Computed values

Er$_{2}$EuO$_{4}$ (Pnma); PBE+U; lattice constant a 10.09 Å; b-axis length 3.391 Å; lattice constant c 11.89 Å; vs expt.: a = 10.026 Å (powder X-ray diffraction, on the paper's own axes)
C$_{3}$Si$_{2}$Ta (P3m1), -0.5% biaxial strain in the (11-20) plane; DFT-PBE; calculated E$_{g}$ 0.00 eV
PtS$_{4}$Zr (P2/m), -4.5% uniaxial strain along [010], other dimensions held; PBE+D3(BJ); strain-induced change in total energy 22.06 meV/atom; σ (uniaxial, tension positive) -8.070 GPa
AsClGa$_{2}$ (Pmn2$_{1}$), -1% biaxial strain in the (001) plane; DFT-PBEsol; longest Cl–neighbour distance in the first coordination sphere 2.555 Å; ε$_{⊥}$ (normal to the (001) plane) 1.002 %